Computed values

| Formula | Space group | Case | Theory | Remark | Computed VBM–CBM gap [eV] | experiment |
|---|---|---|---|---|---|---|
| hematite (Fe2O3) | - | applied [11-20]–[0001] shear of +1.12% | HSE06 | - | 2.23 | Fe2O3 (hematite, R-3c): band gap 2.1 eV (n-type) |
| Au2BiScSe4 | Amm2, #38 | - | mBEEF | - | 0.31 | - |
| Cs3CrO8 | I-42m | - | HSE06 | - | 3.96 | - |
| Hf5C4O | R-3m, #166 | lattice fixed to that of Ti5C4O | PBEsol | - | 0.00 | - |
| Ga4Al4P5As3 | Pmm2, #25 | 4 GPa | PBE0 | - | 2.65 | - |
| Cd2HgS2Te | Cm, #8 | 3 GPa | B3LYP | - | 1.28 | - |
| cubic HfO2 | - | - | HSEsol | - | 5.35 | HfO2 (phase not stated): band gap 5.6 eV |
| VSn4Te10 | P-3m1 | -3% uniaxial strain along [11-20] | TASK | - | 0.00 | - |
| Cd3SnSi2O8 | C2/m, #12 | lattice fixed to that of Mg3SnSi2O8 | r2SCAN | - | 1.93 | - |
| InGaCrAlO6 | R3, #146 | collinear up-up-down state | HISS | - | 5.34 | - |
| antiperovskite Sr3SnO | Pm-3m | - | HSE12s | doubtful: the gap is so narrow that the bands may be crossed or inverted | 0.13 | - |
| Rb2MgCdF6 | Fm-3m, #225 | (001) in-plane biaxial strain of -2% | r2SCANh | - | 7.01 | - |
| C4H6N2Te2Pb | Pmmn | at 1 GPa | HSE06+D3 | - | 2.40 | - |
| Ge7Si | P-4m2, #115 | uniaxially strained by +2% along [100] | LDA | - | 0.00 | - |
| Mg4CdZnS6 | P2/m, #10 | 8 GPa | HSE06 | - | 2.58 | - |
| Ta7Cu6 | R-3m | - | r2SCAN | - | 0.00 | - |
| zircon ScVO4 | - | (001) in-plane biaxial strain of +3% | AM05 | - | 2.70 | unstrained ScVO4 (I41/amd): optical gap 3.49 eV (77 K, lowest band of the luminescence excitation spectrum) |
| Ge2ZrF8 | C2/m | - | rev-vdW-DF2 | - | 4.36 | - |
| double perovskite La2ZnIrO6 | - | 7.5 GPa | PBEsol | - | 0.00 | - |
| Pd2GeS6 | C2/m, #12 | - | LDA | - | 0.40 | - |
| In2SbAs | P-6m2, #187 | - | sX-LDA | - | 0.00 | InAs0.50Sb0.50 (alloy, zinc blende, F-43m): band gap 0.11 eV (film, 5 K, magneto-infrared transmission) |
| Hf5Sc2N3 | R-3m, #166 | - | r2SCAN | - | 0.00 | - |
| V6NO | R-3, #148 | - | HSE06 | - | 0.00 | - |
| delafossite ScCuO2 | R-3m, #166 | (0001) in-plane biaxial strain of +4.5% | B1WC | - | 3.57 | unstrained ScCuO2 (3-layer polytype, R-3m): optical gap 3.88 eV (powder, UV-vis absorption spectra) |
| In3Al2P3As2 | Cm, #8 | - | HSE06 | - | 1.83 | - |
| Sr3Sc2O6 | I4/mmm, #139 | applied [100]–[001] shear of +2.25% | r2SCAN | - | 2.99 | - |
| GaAl3N3As | P3m1 | - | rSCAN | - | 0.00 | - |
| C12H16CdN2S8 | C2/m | - | r2SCAN0 | - | 3.28 | - |
| MnRu2PdCo2 | P4mm, #99 | lattice fixed to that of MnFe2PdCo2 | HSE06 | - | 0.00 | - |
| AcCd2BiO6 | R3, #146 | (0001) in-plane biaxial strain of -1.2% | HSEsol | - | 2.22 | - |
| C14H8N2 | P21, #4 | 1.5 GPa | DD-r2SCANH | doubtful: this method may have relaxed the cell to another structure than the given one | 4.17 | - |
| PtV | P4/mmm, #123 | - | LAK | - | 0.00 | - |